| Formula | Space group | Case | lab value | Method | Remark | Result |
|---|---|---|---|---|---|---|
| Er2NiAs2 | #194 | - | - | PBE | - | mean atomic volume 20.3 Å3/atom |
| GeSi2O6 | #21 | - | - | SCAN | doubtful | hole eff. mass (directional harmonic avg.) 3.073 mₑ |
| SnPtSSe3 | #6 | - | - | HSE06@PBE | - | computed energy band gap 0.59 eV |
| Cd3MgTe2Se2 | #6 | - | - | PBEsol | - | hole eff. mass (directional harmonic avg.) 0.216 mₑ |
| HfNb2TiO8 | #35 | uniaxial [001] strain of +1.5% | - | PBEsol | - | computed energy band gap 0.00 eV |
| LiCaP | #189 | (0001) biaxial strain, ε = -1% | - | LDA | - | electron band mass 0.34 mₑ |
| chalcopyrite MgSiAs2 | - | - | band gap = 1.83 eV | PBE | - | computed energy band gap 1.17 eV |
| L12 MgAg3 | - | - | - | LDA | - | ΔH_f -0.19 eV per atom |
| KScSTe | #160 | - | - | LAK | - | hole eff. mass (directional harmonic avg.) 0.406 mₑ |
| LaZnPO | #129 | - | - | SevenNet-0+D3(BJ) (machine-learned potential) | - | mean atomic volume 17.5 Å3/atom |
| Ga5AsSb4 | I-4m2 | +1% biaxial strain in the (110) plane | unstrained GaAs0.2Sb0.8 (alloy, F-43m): band gap = 0.68 eV (polycrystal, 300 K, optical) | PBE | - | computed energy band gap 0.00 eV |
| Hf3Ge2SiN8 | Pm | - | - | PET-OMat-S (machine-learned potential) | - | ΔH_f -0.93 eV per atom |
| FeCu3Co4Mn4Ni4 | #107 | pressure: 2.5 GPa | - | r2SCAN | - | computed energy band gap 0.00 eV |
| InGa2Al3N6 | Cm | -1.5% uniaxial strain along [100] | - | GW (G0W0 from PBEsol) | - | computed energy band gap 3.72 eV |
| fcc Co | - | - | saturation moment per atom = 1.7 μB (fcc, bulk phase value) | PBE+rVV10L | - | net spin moment 1.62 μB/atom |
| Mg3ZnS4 | #12 | (010) biaxial strain, ε = +2.4% | - | LDA | - | hole eff. mass (directional harmonic avg.) 0.663 mₑ |